Formula	Space group	System	Method	Result	measured
Cu3Sb	Pm-3m, no. 221	-	PET-OMat-S (machine-learned potential)	volume 14.7 Å³ per atom	-
ordered MnIn0.5Al0.5	P4/mmm, no. 123	-	HLE17	density of states within about 0.2 eV of the Fermi level 0.765 states/eV per atom; mean Fermi velocity 3.385 10⁵ m/s; spin polarisation near the Fermi level -66.09 %	-
Co6InGa3Al2	Cm	-	SevenNet-l3i5 (machine-learned potential)	bulk modulus 173 GPa	-
CmPd3	Pm-3m, no. 221	-	PBEsol+SOC	net moment 0.00 μB per atom	-
PdS	P6_3/mmc, no. 194	ε_biax = +2% in the (0001) plane, all other strains zero	r²SCAN	density of states within about 0.2 eV of the Fermi level 0.534 states/eV per atom; energy relative to the unstrained cell 10.79 meV/atom; mean in-plane stress, positive in tension 5.130 GPa	-
V2B	I4/mcm, no. 140	at 10 GPa	PET-OMAD-S (machine-learned potential)	volume 9.8 Å³ per atom	-
Cs2TiF2Br2Cl2	Fmmm	-	PBEsol	energy of formation -2.30 eV per atom	-
LaAlSiO5	C2/c	-	HSE06	computed band gap 6.72 eV	-
Hg5ZnS3Se3	P3m1, no. 156	-	PET-OMat-S (machine-learned potential)	volume 27.7 Å³ per atom	-
Ti2CuAl	Pmmm, no. 47	ε_biax = +3% in the (001) plane, all other strains zero	optB88-vdW	density of states within about 0.2 eV of the Fermi level 0.894 states/eV per atom; energy relative to the unstrained cell 22.69 meV/atom; mean in-plane stress, positive in tension 7.458 GPa	-
LaNi	Cmcm, no. 63	+2% (001) biaxial strain	HSE06	density of states within about 0.2 eV of the Fermi level 0.709 states/eV per atom; mean Fermi velocity 4.308 10⁵ m/s	-
SbF3	P6_3, no. 173	at 4 GPa	rev-vdW-DF2	volume 14.3 Å³ per atom	SbF3 (Ama2) at ambient pressure: volume = 16.76 Å³/atom (diffraction)
YCo	Cmcm, no. 63	-	PBEsol	density of states within about 0.2 eV of the Fermi level 1.037 states/eV per atom; mean Fermi velocity 1.650 10⁵ m/s; shear modulus (Hill average) 30.89 GPa; Young's modulus (Hill average) 81.89 GPa; Poisson's ratio (Hill average) 0.326; longitudinal speed of sound in a polycrystal 4.326 km/s	-
TlPbBr3	I4/mcm, no. 140	-	HSE06	energy of formation -1.00 eV per atom	-
Pb2SnS3	Immm, no. 71	input structure: Imm2	HISS	computed smallest direct gap 0.526 eV	-
Tl2CaPbBr6	Fm-3m, no. 225	-	vdW-DF-cx	hole mass (harmonic mean over directions) 1.076 m_e	-